Simulation summary

| Crystal | Space group | Method | Remark | Formation energy [eV/atom] | measured |
|---|---|---|---|---|---|
| tetragonal Sc$_{3}$Pt$_{2}$Ga | P4/mmm, tetragonal | LDA | - | -1.06 | - |
| Ta3Ga | Pm-3n | MS-B86bl | - | -0.12 | - |
| Cs2Ag2HfSe3S | P1 | LDA | doubtful: it includes the strain energy of another functional's geometry | -1.00 | - |
| Sc3AuGa3Si2 | P-62m | PBEsol | - | -0.67 | - |
| tetragonal BaCdGa$_{2}$Al | I$\bar{4}$m2, tetragonal | PBEsol | - | -0.40 | - |
| tetragonal Ba$_{2}$Sr$_{2}$Mg$_{4}$Si$_{3}$Ge | I4mm, tetragonal | r2SCAN | - | -0.51 | - |
| orthorhombic LuScO$_{2}$BrCl | Pmm2, orthorhombic | rVV10 | - | -3.09 | - |
| trigonal HfZr$_{2}$NbN$_{4}$ | P3m1, trigonal | r2SCAN | - | -1.71 | - |
| NbV2Mn3Al6 | Imm2 | HSE06 | - | 0.15 | - |
| tetragonal InSe | I4/mcm, tetragonal | PET-OMAD-S (machine-learned potential) | - | -0.42 | InSe (R3m): formation enthalpy -118 kJ/mol (powder, 298 K, standard enthalpy from Barin's thermochemical tables) |
| Au5InSb | P4/mmm | PET-OMat-S (machine-learned potential) | - | -0.05 | - |
| monoclinic Cd$_{2}$SnO$_{4}$ | C2/m, monoclinic | SCAN+rVV10 | doubtful: it includes the strain energy of another functional's geometry | -1.51 | - |